Simulation summary

formula; symmetry; system; measured; method; remark; result
Co1 Si1 Ti1; Pnma; -; a = 6.1 Å (powder, Guinier X-ray diffraction, on the paper's own axes); DFT (r2SCAN); -; "unit cell dimension a 6.099 Å; cell parameter along the b axis 3.693 Å; c-axis length 6.821 Å; calculated density 5.832 g/cm³; nearest-neighbor distance averaged over all atoms 2.380 Å; shortest Ti–neighbor distance in the first coordination shell 2.603 Å"
C12H10N2Te2; P1; at a pressure of 1.5 GPa; -; r²SCAN+D3(BJ); -; "unit cell dimension a 5.119 Å; cell parameter along the b axis 6.847 Å; c-axis length 8.593 Å; calculated density 2.612 g/cm³; nearest-neighbor distance averaged over all atoms 1.248 Å; shortest C–neighbor distance in the first coordination shell 1.088 Å"
C4H5BrN2O; P-1; at a pressure of 2 GPa; -; r²SCAN+D3(BJ); -; "unit cell dimension a 6.207 Å; cell parameter along the b axis 6.782 Å; c-axis length 6.818 Å; calculated density 2.345 g/cm³; nearest-neighbor distance averaged over all atoms 1.225 Å; shortest H–neighbor distance in the first coordination shell 1.006 Å"
Cl2 H1 Y1; P6_3/mmc; +0.5% uniaxial deformation along [1-100]; -; r²SCAN+D3(BJ); -; "unit cell dimension a 3.741 Å; c-axis length 12.98 Å; calculated density 3.406 g/cm³; nearest-neighbor distance averaged over all atoms 2.464 Å; shortest Y–neighbor distance in the first coordination shell 2.154 Å; longest Y–neighbour distance in the first coordination sphere 2.162 Å"
Ag3 Al1 Ba3 Cd2 Ge6; F222; -; -; DFT (r2SCAN); -; "unit cell dimension a 6.504 Å; cell parameter along the b axis 11.11 Å; c-axis length 19.52 Å; calculated density 6.703 g/cm³; nearest-neighbor distance averaged over all atoms 2.815 Å"
Hg1 Se2 Te4 Zn5; P3m1; -; -; hybrid DFT (HSE06); -; "unit cell dimension a 4.282 Å; c-axis length 21.15 Å; calculated density 5.912 g/cm³; nearest-neighbor distance averaged over all atoms 2.590 Å"
Mo1 Ru2; C2/m; -; -; DFT (r2SCAN); -; "unit cell dimension a 9.967 Å; cell parameter along the b axis 2.728 Å; c-axis length 6.459 Å; calculated density 11.62 g/cm³; nearest-neighbor distance averaged over all atoms 2.627 Å; lattice angle β of the conventional cell 104.0 degrees"
S2 Sn1 Sr1; Amm2; -; -; DFT (PBEsol); -; "unit cell dimension a 4.266 Å; cell parameter along the b axis 3.971 Å; c-axis length 11.32 Å; calculated density 4.683 g/cm³; nearest-neighbor distance averaged over all atoms 2.708 Å; shortest distance between tin and a neighbouring atom 2.481 Å"
As3 Ga5 N1 P1; Cm; -; -; hybrid DFT (HSE06); -; "unit cell dimension a 12.66 Å; cell parameter along the b axis 3.829 Å; c-axis length 9.347 Å; calculated density 5.241 g/cm³; nearest-neighbor distance averaged over all atoms 2.236 Å; lattice angle β of the conventional cell 120.1 degrees"
As2 La1 Li3; P-3m1; -; a = 4.357 Å (single crystal, single-crystal X-ray diffraction); DFT (r2SCAN); -; "unit cell dimension a 4.339 Å; c-axis length 7.057 Å; calculated density 4.466 g/cm³; nearest-neighbor distance averaged over all atoms 2.702 Å"
Al1 Sc2; P6_3/mmc; -; a = 4.888, c = 6.166 Å (Ni2In type, powder, X-ray diffraction); DFT (r2SCAN); -; "unit cell dimension a 4.891 Å; c-axis length 6.168 Å; calculated density 3.038 g/cm³; nearest-neighbor distance averaged over all atoms 2.911 Å; shortest Al–neighbor distance in the first coordination shell 2.824 Å; longest Al–neighbour distance in the first coordination sphere 3.218 Å"
As2 U1; Pnma; biaxially strained by +2.4% in the (100) plane; -; DFT (PBEsol); -; "unit cell dimension a 6.795 Å; cell parameter along the b axis 3.913 Å; c-axis length 9.469 Å; calculated density 10.23 g/cm³; nearest-neighbor distance averaged over all atoms 2.787 Å; shortest As–neighbor distance in the first coordination shell 2.626 Å"
O7 Ti2 V2; C2/m; -; -; DFT (r2SCAN); -; "unit cell dimension a 6.222 Å; cell parameter along the b axis 8.470 Å; c-axis length 5.099 Å; calculated density 3.871 g/cm³; nearest-neighbor distance averaged over all atoms 1.861 Å; lattice angle β of the conventional cell 98.78 degrees"
Ag1 Lu1 Mo2 O8; P-3m1; -; -; hybrid DFT (HSE06); -; "unit cell dimension a 5.922 Å; c-axis length 6.674 Å; calculated density 4.938 g/cm³; nearest-neighbor distance averaged over all atoms 1.856 Å; shortest Ag–neighbor distance in the first coordination shell 2.627 Å; longest Ag–neighbour distance in the first coordination sphere 2.627 Å"
C6F8O4; P-1; -; -; rVV10; -; "unit cell dimension a 4.427 Å; c-axis length 9.839 Å; calculated density 2.240 g/cm³; nearest-neighbor distance averaged over all atoms 1.320 Å; shortest C–neighbor distance in the first coordination shell 1.205 Å; longest C–neighbour distance in the first coordination sphere 1.487 Å"
Ge1 Si1 Ta1; P3_112; -2.4% uniaxial deformation along [0001]; -; DFT (r2SCAN); -; "unit cell dimension a 4.898 Å; c-axis length 6.489 Å; calculated density 10.41 g/cm³; nearest-neighbor distance averaged over all atoms 2.569 Å; shortest Ge–neighbor distance in the first coordination shell 2.556 Å; longest Ge–neighbour distance in the first coordination sphere 2.898 Å"
C10H12N2; P2_1/c; at a pressure of 1 GPa; -; r²SCAN+D3(BJ); -; "unit cell dimension a 4.889 Å; cell parameter along the b axis 7.038 Å; c-axis length 11.05 Å; calculated density 1.407 g/cm³; nearest-neighbor distance averaged over all atoms 1.094 Å; shortest H–neighbor distance in the first coordination shell 1.014 Å"
MnIrO4; P2/m; -1% biaxial strain in the (100) plane; -; r²SCAN+rVV10; doubtful; "unit cell dimension a 4.679 Å; cell parameter along the b axis 2.966 Å; c-axis length 5.095 Å; calculated density 7.833 g/cm³; nearest-neighbor distance averaged over all atoms 1.925 Å; shortest Mn–neighbor distance in the first coordination shell 1.901 Å"
In1 N5 Sc2 Y2; Imm2; -; -; DFT (r2SCAN); -; "unit cell dimension a 3.320 Å; cell parameter along the b axis 4.734 Å; c-axis length 16.55 Å; calculated density 5.776 g/cm³; nearest-neighbor distance averaged over all atoms 2.308 Å"
C2 Ca1; I4/mmm; at a pressure of 6 GPa; "C2 Ca1 (I4/mmm) at ambient pressure: a = 3.89, c = 6.38 Å; C2 Ca1 (tetragonal, I4/mmm) at ambient pressure: density 2.2 g/cm³"; DFT (PBEsol); -; "unit cell dimension a 3.697 Å; c-axis length 6.241 Å; calculated density 2.496 g/cm³; nearest-neighbor distance averaged over all atoms 1.669 Å; shortest C–neighbor distance in the first coordination shell 1.258 Å; longest C–neighbour distance in the first coordination sphere 1.258 Å"
C6H8N10O10; P-1; biaxially strained by +0.8% in the (010) plane; C6H8N10O10 (P-1): a = 6.713, b = 6.77, c = 8.138 Å (173 K, X-ray diffraction, on the paper's own axes); HSE06+D3; -; "unit cell dimension a 6.752 Å; cell parameter along the b axis 6.714 Å; c-axis length 8.242 Å; calculated density 1.821 g/cm³; nearest-neighbor distance averaged over all atoms 1.203 Å; shortest H–neighbor distance in the first coordination shell 1.021 Å"
In1 Pd2 Sb1 Ti2; Ama2; at a pressure of 2.5 GPa; -; hybrid DFT (HSE06); -; "unit cell dimension a 8.637 Å; cell parameter along the b axis 8.639 Å; c-axis length 12.25 Å; calculated density 7.923 g/cm³; nearest-neighbor distance averaged over all atoms 2.627 Å; ⟨d⟩ from the In site to its 4 NNs 2.667 Å"
Fe5 Ge1; P-3m1; FM spin arrangement; -; DFT (PBEsol); -; "unit cell dimension a 3.976 Å; c-axis length 4.878 Å; calculated density 8.748 g/cm³; nearest-neighbor distance averaged over all atoms 2.411 Å"
Al1 Cu1 S1 Se1; C2; -; -; hybrid DFT (HSE06); -; "unit cell dimension a 7.756 Å; cell parameter along the b axis 10.75 Å; c-axis length 5.471 Å; calculated density 4.136 g/cm³; nearest-neighbor distance averaged over all atoms 2.319 Å"
In3 Se2; R-3m; -; -; DFT (r2SCAN); -; "unit cell dimension a 4.112 Å; c-axis length 27.63 Å; calculated density 6.186 g/cm³; nearest-neighbor distance averaged over all atoms 2.886 Å"
Mo1 Se2; C2/m; biaxially strained by +0.75% in the (100) plane; unstrained Mo1 Se2 (hexagonal, P63/mmc): density 6.9 g/cm³ (298 K); r²SCAN+rVV10; -; "unit cell dimension a 13.81 Å; cell parameter along the b axis 3.320 Å; c-axis length 5.977 Å; calculated density 6.636 g/cm³; nearest-neighbor distance averaged over all atoms 2.539 Å; shortest Mo–neighbor distance in the first coordination shell 2.504 Å"
hexagonal WC; -; biaxially strained by +0.75% in the (11-20) plane; unstrained WC (P-6m2): a = 2.906, c = 2.836 Å (298 K, grains in Co-bonded hard alloy, nitrided, X-ray diffraction), density 15.63 g/cm³ (given as specific gravity); DFT (r2SCAN); -; "unit cell dimension a 2.925 Å; c-axis length 2.858 Å; calculated density 15.44 g/cm³; nearest-neighbor distance averaged over all atoms 2.206 Å; shortest W–neighbor distance in the first coordination shell 2.206 Å; longest W–neighbour distance in the first coordination sphere 2.214 Å"
In1 N2 Y3; P6_3/mmc; at a pressure of 4 GPa; -; DFT (r2SCAN); -; "unit cell dimension a 3.465 Å; c-axis length 21.12 Å; calculated density 6.192 g/cm³; nearest-neighbor distance averaged over all atoms 2.533 Å; shortest N–neighbor distance in the first coordination shell 2.368 Å; longest N–neighbour distance in the first coordination sphere 2.466 Å"
Al8 Co1 Ir1 Pt4; C2/m; -; -; DFT (r2SCAN); -; "unit cell dimension a 13.86 Å; cell parameter along the b axis 4.198 Å; c-axis length 7.266 Å; calculated density 9.951 g/cm³; nearest-neighbor distance averaged over all atoms 2.523 Å; lattice angle β of the conventional cell 100.0 degrees"
C7H8O2Te; P-1; +0.75% uniaxial deformation along [010]; -; HSE06+D3; -; "unit cell dimension a 7.882 Å; cell parameter along the b axis 8.088 Å; c-axis length 8.097 Å; calculated density 2.094 g/cm³; nearest-neighbor distance averaged over all atoms 1.201 Å; shortest O–neighbor distance in the first coordination shell 1.236 Å"
C20H12N4NiS8; P-1; at a pressure of 1 GPa; -; rVV10; -; "unit cell dimension a 5.690 Å; cell parameter along the b axis 7.456 Å; c-axis length 13.08 Å; calculated density 1.958 g/cm³; nearest-neighbor distance averaged over all atoms 1.309 Å; shortest C–neighbor distance in the first coordination shell 1.092 Å"
Al2 La1 Li3; P6/mmm; -0.5% uniaxial deformation along [11-20]; -; DFT (r2SCAN); -; "unit cell dimension a 5.796 Å; c-axis length 4.721 Å; calculated density 2.668 g/cm³; nearest-neighbor distance averaged over all atoms 2.886 Å; shortest Al–neighbor distance in the first coordination shell 2.822 Å; longest Al–neighbour distance in the first coordination sphere 3.705 Å"